When hexagonal FeGe (P6/mmm) is calculated with optB86b-vdW (remark: in its own antiferromagnetic order), the net spin moment is 0.00 μB/atom. Measurements on FeGe (cubic B20, P213) find a saturation moment per atom of 0.5 μB. When LBO (LiB3O5) is calculated with hybrid DFT (HSE06), the cell parameter a is 8.413 Å, the cell length b is 7.338 Å and the c is 5.207 Å. In the lab, LiB3O5 (Pna21) shows a = 8.445, b = 7.365, c = 5.156 Å (273 K, diffraction, on the paper's own axes).